- chalcopyrite-type ZnSnSb$_2$: SCAN theoretical E$_{gap}$ 0.0 eV [expt.: band gap 0.4 eV]
- B2 ScRu in Pm-3m, (110) surface, 9.0 Å film: GGA-PBE vacuum work function 4.0 eV
- NiAs-type CrSb(10$\bar{1}$0), d$_{slab}$ = 3.5 Å: GGA-PBE vacuum work function 4.7 eV
- ScAlIn$_2$O$_6$ in R3, No. 146: GGA-PBEsol average electron effective mass 0.32 m0
- In$_3$P$_2$As(100) in I$\bar{4}$m2, No. 119, d$_{slab}$ = 4.3 Å: PET-OMat-S (machine-learned potential) surface formation energy 0.4 J/m²
- SrCu$_2$O$_3$ in Cmmm, No. 65, N-for-O substitution (3-fold site), 8.33% N substitution: GGA-PBEsol lattice constant a 3.902 Å, unit-cell parameter b 11.45 Å, c 3.523 Å, average bond length at the dopant site (3 nearest neighbors) 1.880 Å, change in average atomic volume 0.273 %
- Au4CoCuSn2 in I4mm: DFT-LDA density of electronic states g(E) within roughly 0.4 eV on either side of the Fermi level 0.619 states/eV per atom, spin polarization near the Fermi level -40.58 %, maximum site-projected spin moment 1.079 μB
- CuO(101) in P4$_2$/mmc, No. 131, d$_{slab}$ = 7.7 Å: GGA-PBE vacuum work function 5.4 eV [expt.: CuO (C2/c): work function 5.34 eV (photoemission)]
- HfSe$_2$, ultrathin sheet: HSE06@PBE theoretical E$_{gap}$ 1.7 eV
- CsCl-type TiRu(110), d$_{slab}$ = 8.7 Å: PET-OMAD-S (machine-learned potential) surface formation energy 2.6 J/m²
- rock-salt HfN in Fm-3m, P substituting for N, 1 in 16: r2SCAN meta-GGA density of electronic states g(E) within roughly 0.4 eV on either side of the Fermi level 0.285 states/eV per atom
- GeSi$_5$N$_8$ in I$\bar{4}$, No. 82, neutral vacancy on the Si sublattice (site 2 of 2), calculated in a cell of 28 atoms: r2SCAN meta-GGA total magnetic moment per cell 4 μB, maximum site-projected spin moment 0.501 μB
- RuCoSi$_2$ in P2$_1$, No. 4: SevenNet-0 (machine-learned potential) frequency of the lowest Γ-point optical mode (negative values denote imaginary frequencies) 105.9 1/cm
- HfNbCrN$_3$ in P3m1, No. 156, neutral vacancy on the Hf sublattice, calculated in a cell of 24 atoms: GGA-PBE (remark: doubtful: the cells may differ in a second way, such as a distortion that only some of them made, so their differences needn't come from the stated change) density of electronic states g(E) within roughly 0.4 eV on either side of the Fermi level 0.302 states/eV per atom, spin polarization near the Fermi level 0.41 %, total magnetic moment per cell 9.989 μB, maximum site-projected spin moment 2.135 μB
- Zr$_2$CSi in Pmc2$_1$, No. 26, neutral vacancy on the Si sublattice, calculated in a cell of 32 atoms: r2SCAN meta-GGA density of electronic states g(E) within roughly 0.4 eV on either side of the Fermi level 0.362 states/eV per atom
- PdCoO$_2$ delafossite(11$\bar{2}$0), d$_{slab}$ = 5.7 Å: GGA-PBEsol density of electronic states g(E) within roughly 0.2 eV on either side of the Fermi level 0.726 states/eV per atom
- TiIrO$_4$ in P$\bar{4}$2$_1$m, No. 113, neutral vacancy on the Ir sublattice, calculated in a cell of 24 atoms: r2SCAN meta-GGA density of electronic states g(E) within roughly 0.4 eV on either side of the Fermi level 0.455 states/eV per atom
- chalcopyrite MgSiN2 in I-42d, (110) surface, 9.8 Å film: PBE+D3(BJ) ionization potential 5.4 eV
- GaAl$_4$ in C2/m, No. 12: GGA-PBEsol theoretical E$_{gap}$ 0.0 eV
- wurtzite ZnS(10$\bar{1}$0), d$_{slab}$ = 6.6 Å: PET-OMAD-S+D3(BJ) (machine-learned potential) surface formation energy 0.7 J/m²
- Ba$_2$SnPbHf$_4$O$_{12}$ in Pmm2, No. 25: GGA-PBE (remark: doubtful: the cell and its end members may not have kept one structure) mixing energy relative to BaPbHf$_2$O$_6$ and BaSnHf$_2$O$_6$ in the Amm2 structure -0.221 meV per atom
- Na$_3$LiCl$_4$ in Pm$\bar{3}$m, No. 221: PET-OMat-S (machine-learned potential) mean atomic volume 22 Å³ per atom
- PbF2 in R-3m, Bi substituting for Pb, under -3% of biaxial strain in the (111) plane, 12.5% Bi: GGA-PBE theoretical maximum bandgap in the neighbourhood of the Fermi energy 4.174 eV, theoretical E$_{gap}$ (HOMO-LUMO) 0.000 eV [expt.: undoped PbF2 (Fm-3m): band gap 5.84 eV (298 K, reflectance)]
- SiSn in R3m, No. 160: GGA-PBEsol (remark: doubtful) density of electronic states g(E) within roughly 0.4 eV on either side of the Fermi level 0.129 states/eV per atom